DFT results

Within DFT (PBEsol), a 2D slab of Sc4SiOCl4 (remark: doubtful) is found to have a workfunction of 4.36 eV. Within PET-OMat-S+D3(BJ) (machine-learned potential), trigonal Mg8S4Se3Te in P3m1, trigonal ((0001) biaxial strain, ε = +1.5%) is found to have an energy relative to the unstrained structure of 3.008 meV per atom and a mean in-plane stress σ_∥ (positive = tensile) of 1.257 GPa. tetragonal Lu5Ni2Bi in I4/mcm, tetragonal was studied in DFT (PBE), where its max. atomic spin moment m_s equals 0.000 Bohr magnetons. Within r2SCAN+rVV10, rock-salt sodium bromide in Fm-3m, cubic is found to have a V/N of 25.2 Å^3/atom. When it is measured, the volume is 26.65 Å³/atom (305 K, diffraction). Within GFN1-xTB (tight binding), zinc-blende AlP in F-43m (at 1.5 GPa) is found to have a V/N of 21.1 Å^3/atom. Within DFT (r2SCAN), monoclinic SnSSe in C2, monoclinic is found to have a length of lattice vector a of 12.97 angstrom, a lattice constant b of 7.548 angstrom, a cell parameter along the c axis of 7.554 angstrom, a mass density of 5.002 g/cm³, a ⟨d_NN⟩ of 2.628 angstrom and an angle between the a and c axes of the conventional cell of 124.4 °. fluorite titania in Fm-3m, cubic was studied in PBE+D3(BJ), where its V/N equals 9.2 Å^3/atom. Experiment gives TiO2 (P42/mnm) a volume of 10.41 Å³/atom (diffraction). Within DFT (PBEsol), orthorhombic Au2Ag3In3 in Pmm2, orthorhombic (uniaxially strained by -3% along [100]) (remark: doubtful) is found to have an energy relative to the unstrained structure of 3.334 meV per atom.